| crystal | symmetry | case | method | remark | computed smallest direct gap [eV] | experimental value |
|---|---|---|---|---|---|---|
| niobium(III) nitride | #109 | (110) slab, 7.2 Å film | DFT-PBE | doubtful: the gap is so narrow that the bands may be crossed or inverted | 0.163 | - |
| TlTaS3 | #62 | (010) slab, 5.3 Å film | LAK | - | 1.664 | bulk TlTaS3 (Pnma): optical gap 0.78 eV (at an unstated temperature) |
| Zn2PI | #160 | - | HSE06+D3(BJ) | - | 1.722 | - |
| SnPt2Se6 | C2/m | - | rev-vdW-DF2 | - | 0.788 | - |
| MgCd2Zn3O6 | P31m | (10-10) surface, 15.3 Å film | DFT (r2SCAN) | - | 1.375 | - |
| ordered TiPtGe0.5Si0.5 | #160 | (11-20) slab, 8.3 Å film | DFT-PBEsol | doubtful: the gap is so narrow that the bands may be crossed or inverted | 0.091 | - |
| tetragonal SrTiO3 | I4/mcm | (100) surface, 5.4 Å film | DFT (LDA) | - | 3.252 | bulk SrTiO3 (perovskite, I4/mcm): band gap 3.26 eV (single crystal, 3 K, optical absorption) |
| beryllium monoxide | #136 | (001) slab, 9.4 Å film | HSEsol | - | 6.995 | bulk BeO (wurtzite, P63mc): band gap 10.5 eV (approximate value) |
| zinc-blende boron monophosphide | #216 | (110) slab, 11.2 Å film | DFT-PBE | - | 1.115 | BP (F-43m): smallest direct gap 4.25 eV (film, photo- and electroreflectance) |
| cubic gallium monophosphide | - | (110) slab, 5.8 Å film | MS2 | - | 0.942 | bulk GaP (zincblende, F-43m): smallest direct gap 2.78 eV (300 K, at zone centre) |
| LaAlO3 | I4/mcm | - | PBEsol+D3 | - | 3.564 | LaAlO3 (R-3c): band gap 5.6 eV (single crystal, optical measurement) |
| hexagonal gallium monosulfide | - | - | PBE+rVV10L | - | 1.545 | smallest direct gap 2.8 eV (298 K, approximate one-photon absorption edge) |